Simulation summary

| compound | symmetry | system | functional | result | experimental value |
|---|---|---|---|---|---|
| Ti6Co8Ni8Ge7 | Fm-3m | - | PBE | unit-cell parameter a 11.36 Å | - |
| ordered WS1.5Se0.5 | P-3m1, no. 164 | - | PBE+D3(BJ) | unit-cell parameter a 3.184 Å; lattice constant c 24.62 Å; mass per unit volume 8.340 g/cm³; average nearest-neighbour interatomic distance 2.430 Å; minimum first-shell coordination distance d_min of Se 2.524 Å; maximum first-shell Se–neighbour separation r_max 2.524 Å | - |
| Cu6InAuS4 | R-3 | - | PBEsol | unit-cell parameter a 5.713 Å; mass per unit volume 7.067 g/cm³; average nearest-neighbour interatomic distance 2.410 Å | - |
| Mg2ScTa | Pmm2 | -1% biaxial strain in the (001) plane | PBEsol | unit-cell parameter a 2.872 Å; cell length b 5.222 Å; lattice constant c 5.328 Å; mass per unit volume 5.704 g/cm³; average nearest-neighbour interatomic distance 2.872 Å; minimum first-shell coordination distance d_min of Ta 2.872 Å | - |
| S4SnSr2 | Ama2, no. 40 | - | PBE | unit-cell parameter a 10.11 Å; cell length b 10.51 Å; lattice constant c 7.312 Å; mass per unit volume 3.611 g/cm³; average nearest-neighbour interatomic distance 2.568 Å | a = 9.977, b = 10.311, c = 7.243 Å (diffraction, on the paper's own axes); S4SnSr2 (orthorhombic): density = 3.66 g/cm³ (alternative orthorhombic cell, X-ray density) |
| PbSe2Ta | P-6m2, no. 187 | - | PBEsol | unit-cell parameter a 3.420 Å; lattice constant c 9.345 Å; mass per unit volume 9.581 g/cm³; average nearest-neighbour interatomic distance 2.687 Å; minimum first-shell coordination distance d_min of Pb 3.016 Å; maximum first-shell Pb–neighbour separation r_max 3.016 Å | a = 3.45, c = 9.35 Å (alpha phase, hexagonal, X-ray diffraction) |
| Ag2KS4Sb | I-42m, no. 121 | - | PBE | unit-cell parameter a 6.788 Å; lattice constant c 9.234 Å; mass per unit volume 3.941 g/cm³; average nearest-neighbour interatomic distance 2.541 Å | a = 6.886, c = 8.438 Å (diffraction) |
| MoSeSnTe3 | P3m1, no. 156 | - | rev-vdW-DF2 | unit-cell parameter a 3.609 Å; lattice constant c 14.45 Å; mass per unit volume 6.894 g/cm³; average nearest-neighbour interatomic distance 2.821 Å | - |
| BaO9Sn3Sr2 | P4/mmm, no. 123 | - | PBEsol | unit-cell parameter a 4.084 Å; lattice constant c 12.25 Å; mass per unit volume 6.604 g/cm³; average nearest-neighbour interatomic distance 2.205 Å; minimum first-shell coordination distance d_min of Sn 2.027 Å; maximum first-shell Sn–neighbour separation r_max 2.069 Å | - |
| S3W | P6/mmm, no. 191 | at 4 GPa | PBEsol | unit-cell parameter a 8.875 Å; lattice constant c 4.576 Å; mass per unit volume 4.469 g/cm³; average nearest-neighbour interatomic distance 2.295 Å; shortest interatomic distance involving W 2.288 Å | - |
| 1T-CrSe2 | - | +3% uniaxial strain along [11-20] | rVV10 | unit-cell parameter a 3.564 Å; lattice constant c 5.658 Å; mass per unit volume 5.504 g/cm³; average nearest-neighbour interatomic distance 2.508 Å; minimum first-shell coordination distance d_min of Se 2.508 Å; maximum first-shell Se–neighbour separation r_max 2.529 Å | unstrained CrSe2 (octahedral coordination, P-3m1): a = 3.399, c = 5.915 Å |
| ordered NbAs0.25P0.75 | Pmm2, no. 25 | +1.5% uniaxial strain along [010] | PBEsol | unit-cell parameter a 3.320 Å; cell length b 3.408 Å; lattice constant c 11.32 Å; mass per unit volume 6.993 g/cm³; average nearest-neighbour interatomic distance 2.530 Å; minimum first-shell coordination distance d_min of P 2.509 Å | - |
| Bi2Fe6Nd3Sb3 | Pmmn, no. 59 | - | PBE | unit-cell parameter a 4.333 Å; cell length b 12.77 Å; lattice constant c 10.74 Å | - |
| BrFNa | I4/mmm, no. 139 | at 3 GPa | LDA | unit-cell parameter a 3.319 Å; lattice constant c 18.06 Å; mass per unit volume 4.070 g/cm³; average nearest-neighbour interatomic distance 2.232 Å; minimum first-shell coordination distance d_min of Br 2.329 Å; maximum first-shell Br–neighbour separation r_max 2.377 Å | - |
| Si4Ti3W | Pmm2, no. 25 | -4.5% uniaxial strain along [001] | PBE | unit-cell parameter a 3.110 Å; cell length b 8.123 Å; lattice constant c 4.660 Å; mass per unit volume 6.203 g/cm³; average nearest-neighbour interatomic distance 2.624 Å; minimum first-shell coordination distance d_min of Ti 2.625 Å | - |
| YCo3 | R-3m | -2.4% biaxial strain in the (0001) plane | PBEsol | unit-cell parameter a 4.769 Å; lattice constant c 24.52 Å; mass per unit volume 8.222 g/cm³; average nearest-neighbour interatomic distance 2.493 Å; minimum first-shell coordination distance d_min of Y 2.754 Å; maximum first-shell Y–neighbour separation r_max 3.413 Å | unstrained YCo3 (PuNi3 type, R-3m): a = 5.004, c = 24.36 Å (powder, Debye-Scherrer X-ray diffraction) |
| LaPd2Ge2 | I4/mmm | - | r²SCAN | unit-cell parameter a 4.384 Å; lattice constant c 10.13 Å; mass per unit volume 8.480 g/cm³; average nearest-neighbour interatomic distance 2.689 Å; minimum first-shell coordination distance d_min of La 3.345 Å; maximum first-shell La–neighbour separation r_max 3.349 Å | a = 4.338, c = 10.063 Å (CeAl2Ga2 type) |
| Mn3O8ScZn | P6_3mc, no. 186 | - | PBE+U | unit-cell parameter a 5.939 Å; lattice constant c 9.469 Å | - |
| Ca2CrO9P2 | P2_1/m, no. 11 | - | PBE+U | unit-cell parameter a 7.895 Å; cell length b 5.709 Å; lattice constant c 8.347 Å; conventional unit cell angle β 113.8 deg | - |
| C6Co22Mg | Fm-3m, no. 225 | - | PBE | unit-cell parameter a 10.34 Å | - |
| MoSeTe | P-3m1, no. 164 | - | rev-vdW-DF2 | unit-cell parameter a 3.419 Å; lattice constant c 13.57 Å; mass per unit volume 7.314 g/cm³; average nearest-neighbour interatomic distance 2.611 Å | - |
| Sb2SnTe4 | R-3m, no. 166 | - | rev-vdW-DF2 | unit-cell parameter a 4.370 Å; lattice constant c 41.37 Å; mass per unit volume 6.355 g/cm³; average nearest-neighbour interatomic distance 3.087 Å | a = 4.296, c = 41.542 Å (powder X-ray diffraction at room temperature), density = 6.493 g/cm³ (trigonal, calculated from lattice parameters) |
| GeNiPd5Si2 | Amm2, no. 38 | - | PBE | unit-cell parameter a 3.537 Å; cell length b 11.39 Å; lattice constant c 6.405 Å; mass per unit volume 9.261 g/cm³; average nearest-neighbour interatomic distance 2.432 Å | - |
| Cu2FeS4Sn | Fmm2, no. 42 | +1.5% biaxial strain in the (001) plane | PBE | unit-cell parameter a 7.844 Å; cell length b 7.852 Å; lattice constant c 10.53 Å; mass per unit volume 4.402 g/cm³; average nearest-neighbour interatomic distance 2.332 Å; minimum first-shell coordination distance d_min of Fe 2.299 Å | unstrained Cu2FeS4Sn (stannite, I-42m): density = 4.4 g/cm³ (mineral specific gravity) |